| Crystal | Symmetry | Case | Theory | Remark | Energy of formation [eV per atom] | experiment |
|---|---|---|---|---|---|---|
| lead metastannate | P4mm, no. 99 | - | DFT-r2SCAN | - | -1.66 | - |
| ordered Mg0.25Cd0.75O | P3m1, no. 156 | - | DFT-PBEsol | - | -1.41 | - |
| SnGeTe2 | Fd-3m | - | DFT-PBEsol | - | -0.18 | - |
| yttrium tantalate | P-4m2, no. 115 | - | SevenNet-l3i5+D3(BJ) (machine-learned potential) | - | -3.08 | YTaO4 (M' monoclinic, P2/c): formation enthalpy -2067 kJ/mol (powder, 298 K, oxide melt solution calorimetry with literature oxide enthalpies) |
| TaMo3 | P4/mmm | - | DFT-PBE | doubtful: it includes the strain energy of another functional's geometry | -0.11 | - |
| MgZnO2 | Pmn21 | - | DFT-PBE | - | -2.02 | - |
| Ba2 O6 Sn1 Ti1 | Fm-3m, no. 225 | - | LAK | doubtful: it includes the strain energy of another functional's geometry | -2.97 | - |
| Cd1 Mg3 S6 Zn2 | P3m1, no. 156 | - | DFT-r2SCAN | doubtful: it includes the strain energy of another functional's geometry | -1.29 | - |
| Ag1 S1 Sc1 Te1 | Pmm2, no. 25 | - | DFT-r2SCAN | - | -1.06 | - |
| rock-salt GeSe | Fm-3m | - | DFT-r2SCAN | - | -0.14 | GeSe (Pnma): formation enthalpy -0.26066 eV/atom (298.15 K) |
| TaSbS5 | I4mm | - | DFT-PBE | - | -0.17 | - |
| ordered Sn0.25Si0.75O2 | Immm, no. 71 | - | r²SCAN+rVV10 | doubtful: it includes the strain energy of another functional's geometry | -2.63 | - |
| Zn2PbSn | Pm | - | DFT-PBE | - | 0.09 | - |
| Hf3 S8 Sn1 | - | two-dimensional (2D) nanosheet | DFT-r2SCAN | doubtful: it includes the strain energy of another functional's geometry | -1.44 | - |
| fluorite CdF2 | Fm-3m | - | DFT-PBEsol | - | -2.16 | formation enthalpy -164.9 kcal/mol (298 K) |
| Cu2 Nb1 S6 Ta1 | Pmc21, no. 26 | - | DFT (LDA) | doubtful: it includes the strain energy of another functional's geometry | -0.86 | - |
| thallium bismuth sulfide | P63/mmc, no. 194 | - | DFT-r2SCAN | doubtful: it includes the strain energy of another functional's geometry | -0.49 | - |
| Br1 Sb1 Sr1 | Fmmm, no. 69 | - | SevenNet-0 (machine-learned potential) | - | -1.28 | - |
| NaLaTi2O6 | P4/mmm | - | DFT-PBEsol | - | -3.11 | - |
| Co4 Cu2 Ir1 Ni1 | P2/m, no. 10 | - | DFT-PBEsol | - | 0.14 | - |
| In1 O3 V1 | Pnma, no. 62 | - | DFT-PBEsol | - | -1.90 | - |
| Ge1 O4 Ti1 | Pmn21, no. 31 | - | MACE-MPA-0 (machine-learned potential) | - | -2.48 | - |
| O6 Sn1 Sr2 Ti1 | I4/m, no. 87 | - | DFT-PBE | - | -2.61 | - |
| barium tetrafluorostannate | P21, no. 4 | - | DFT-PBE | - | -3.06 | - |